First-principles data

At the r2SCAN level, NScZn (I4/mmm, #139) shows a V/N of 14 Å^3/atom.
According to r2SCAN+U, Cd5FeMg2O16Sn4 (C2, #5) has a ρ of 6.33 g/cm^3 and an energy relative to competing phases of 21 meV per atom.
According to r2SCAN+U+rVV10, Cu2FeGaO7Rh2 (R3m, #160) has a B_0 of 195 GPa.
According to diffusion Monte Carlo on cohesion (with LDA's fixed nodes), Ca3C3Se (P-6m2) has a DMC atomization energy per atom of 5.14 eV/atom.
At the a learned potential, at 300 K with vibrations, on a structure that the potential relaxed and DFT didn't level, HfTaW2 (R3m, #160) shows a vibrationally corrected equilibrium volume at 300 K (machine learning interatomic potential) of 18.35 Å^3/atom.
According to r2SCAN, Ba2CaMnSe4 (P21/m, #11) has a maximum local magnetic moment of 4.20 μB, a volume magnetization μ_0M of 0.00 T and an energetic preference for ferromagnetism over the lowest-lying alternative ordering of -41 meV per magnetic atom.
According to r2SCAN+U, Ba3Cs23F48GdNi4 (P1, #1) has a V/N of 23 Å^3/atom.
According to PBEsol, C3Mo2TaV2 (114) (I4/mmm, #139) has an E_surf of 2.5 J/m².
According to r2SCAN, MgCo2Be8Si (P3m1) has a net spin moment of 0.0 μB/atom.
At the r2SCAN level, Fe6Ge4Li (R-3m, #166) shows a net spin moment of 0.0 μB/atom.
According to derived from AFQMC on cohesion (with the RPA's size correction), monoclinic MoO4Zn has a cohesive energy gain due to electron correlation of 2.83 eV/atom.
At the r2SCAN+rVV10 level, Cs3RbPb2Sn2 (Ibca) shows a net spin moment of 0.0 μB/atom.
According to optB86b-vdW, ClCuTe2 (Cmce, #64) has a V/N of 26 Å^3/atom. Experimentally, ClCuTe2 (P21/c) has a volume of 27.39 Å³/atom (diffraction).
At the r2SCAN+D4 level, O2Te (P43212, #96) shows a calculated lowest direct bandgap of 3.53 eV. Experiment gives it a smallest direct gap of 3.79 eV (alpha-O2Te (paratellurite), powder, diffuse reflectance spectroscopy).
At the r2SCAN+rVV10 level, Ag3RuCl6 (P63/m) shows a ΔH_f of -0.7 eV/atom.
According to r2SCAN-L, K2Pd3Ge (R-3m) has a ΔH_f of -0.2 eV/atom.
According to r2SCAN, Li4NbO5 (P-1, #2) has a V/N of 9 Å^3/atom.
At the HSE06 level, ZnCO3·5H2O (P-1, #2) shows a calculated lowest direct bandgap of 6.03 eV.
At the r2SCAN level, Ba2H3NdO6Ti3 (P63/mmc, #194) (remark: 4f moments left out) shows a net spin moment of 0.0 μB/atom.
According to HSE06, LiAlH4 (P21/c) has a calculated lowest direct bandgap of 5.46 eV.
According to r2SCAN+rVV10, Bi2LuV (R-3m, #166) has a net spin moment of 0.0 μB/atom.
According to r2SCAN+U, BeO9V4 (P4/n, #85) has an energy relative to competing phases of 94 meV per atom.
According to r2SCAN, LuO7RbSb2 (Imma, #74) has a shear modulus of 92 GPa and a Young's modulus E of 230 GPa.
At the r2SCAN level, the (114) surface of BePdW2O8 (P42/m) shows an ionization potential of 7.6 eV.
According to r2SCAN, Cr2Nb5O4 (I4/mmm, #139) has a ΔH_f of -1.6 eV/atom.
At the r2SCAN level, GePd3 (I4/mmm, #139) shows a ρ of 11.04 g/cm^3, a crystal binding energy relative to isolated atoms of 4.36 eV/atom and a density of states at the Fermi energy of 0.349 per eV per atom.
At the PBEsol+DMFT at 600 K with a fixed double counting level, Pd3SV (Cc, #9) (double counting: fixed, bands: pbesol, kelvin: 600) shows a DMFT magnetic-ion character of the band-edge states (lesser of the two edge values, 0 if there is no gap or a broad band defines it) of 0.00 %.
According to r2SCAN+U, CuO2V (C2/m, #12) has a V/N of 11 Å^3/atom.
According to HSE06, B2NiO6Si (R-3, #148) has a ΔH_f of -2.4 eV/atom.
At the HSE06 level, monoclinic InSe (C2/m, #12) shows a calculated lowest direct bandgap of 1.87 eV and a calculated band gap with SOC of 1.57 eV. In experiments on InSe (rhombohedral, R3m), the smallest direct gap is 1.35 eV. In experiments on InSe (γ), the band gap is 1.25 eV (direct, bulk).
At the PBEsol+DMFT at 600 K with a fixed double counting, paramagnetic level, Rh2V3 (I4/mmm, #139) (double counting: fixed, bands: pbesol, kelvin: 600) shows a DMFT spectral gap in the paramagnetic state of 0.0 eV, a DMFT quasiparticle mass enhancement m*/m_b of 1.36, a DMFT-calculated electronic heat capacity coefficient per f.u. of 16.3 mJ/(mol K²), a max. long-lived local moment m_z (DMFT, PM phase) of 0.53 μB and a largest single-axis instantaneous local moment from dynamical mean-field theory of 2.02 μB.
According to r2SCANh, Ba2Sm2ZnNiMnFeO10 (P-4m2) has a ΔH_f of -2.6 eV/atom.